## orthorhombic NbWS4 in No. 51, two-dimensional structure, number of layers: 2
rev-vdW-DF2 results
work function: 6.15 eV

## Sb4SSe2Te3, neutral tellurium-on-selenium antisite (6-fold site) in a sheet, 20-atom supercell
DFT-PBEsol results
remark: doubtful
electron affinity: 4.14 eV

## trigonal Ga2InSb3 in No. 156, (11-20) surface, t_film = 8.8 Å
DFT-PBEsol results
ionization potential: 4.59 eV

## monoclinic Ga2O3, (100) surface, t_film = 6.0 Å
DFT (LDA) results
electron affinity: 5.24 eV
expt.: electron affinity = 4 eV (single crystal, (100) face, photoemission spectroscopy)

## tetragonal Gd2O2Se in No. 139, (101) surface, t_film = 3.6 Å
DFT-PBEsol results
surface energy: 0.72 J/m²

## tetragonal YSc2InN4 in No. 139
DFT-r2SCAN results
remark: doubtful: two programs disagree under PBEsol
hole mass (harmonic mean over directions): 0.537 m_e

## CrBr3 in R-3
r2SCAN+rVV10 results
lattice constant a: 6.327 Å
lattice constant c: 18.32 Å
expt.: a = 6.26, c = 18.2 Å (hexagonal cell)

## GeGa2Sb2Te7 in P3m1, neutral Sb vacancy (site 2 of 2), 36-atom cell
DFT-r2SCAN results
remark: doubtful: the average over energy may be far from the value at the Fermi level itself, and can even change the other way
density of states within about 0.4 eV of the Fermi level: 0.288 states/eV per atom

## cubic Ca3AsCl3 in No. 221, sulfur replacing chlorine, site fraction 1/12
SCAN results
remark: doubtful: it includes the strain energy of another functional's geometry
substitution energy: 2.26 eV

## trigonal CuZnS2 in No. 156, antimony replacing copper, biaxial ε_∥ = +2% on (0001), doping level 1/9
DFT-PBEsol results
lattice constant a: 3.741 Å
lattice constant c: 6.151 Å
mean distance from the doped site to its 4 nearest neighbours: 2.479 Å
change in volume per atom: 1.024 %

## monoclinic WMoGeSi3 in No. 8
SevenNet-0 (machine-learned potential) results
formation energy: -0.40 eV per atom

## monoclinic Ge2Sb2Te5 in No. 8
DFT-r2SCAN results
volume: 31.8 Å³ per atom

## TiSb2 in I4/mcm, (101) surface, 8.7 Å film
DFT (LDA) results
density of states within about 0.2 eV of the Fermi level: 0.687 states/eV per atom

## vacancy-ordered double perovskite Cs2SnCl6, (111) surface, t_film = 11.9 Å
HSE06@PBE results
electron affinity: 3.59 eV

## pyrite-type ZnSe2
HSE06@PBE results
computed smallest direct gap: 1.879 eV

## rhombohedral HfTiC2 in No. 166, phosphorus replacing carbon, site fraction 1/14
DFT-r2SCAN results
density of states within about 0.4 eV of the Fermi level: 0.150 states/eV per atom

## triclinic Sb4S3Te3 in No. 2
LAK results
computed gap between filled and empty levels: 0.047 eV

## trigonal Cd2SSe in No. 156
HSE03 results
computed band gap: 1.45 eV

## SnGe4STe4 in Cm
PET-OMat-S (machine-learned potential) results
remark: without LO-TO splitting
highest zone-center phonon frequency: 235 cm⁻¹

## rhombohedral RbLuS2 in No. 166, neutral native sulfur interstitial, 28-atom cell, chemical potentials of the pure elements
DFT-PBE results
formation energy: 1.51 eV

## tetragonal SnSiO4 in No. 109
DFT-r2SCAN results
lattice constant a: 6.371 Å
lattice constant c: 5.900 Å
density: 5.847 g/cm³
mean distance to the nearest neighbour: 1.808 Å
mean distance from Sn to its 6 nearest neighbours: 2.030 Å

## C-type Y2O3, titanium replacing yttrium (site 2 of 2), site fraction 1/16
SevenNet-l3i5+D3(BJ) (machine-learned potential) results
substitution energy: 2.14 eV

## hexagonal Fe2SnGe in No. 187
RPBE results
computed band gap: 0.00 eV

## tetragonal LiOH in No. 129, two-dimensional structure, number of layers: 3
r2SCAN+D4 results
computed smallest direct gap: 4.625 eV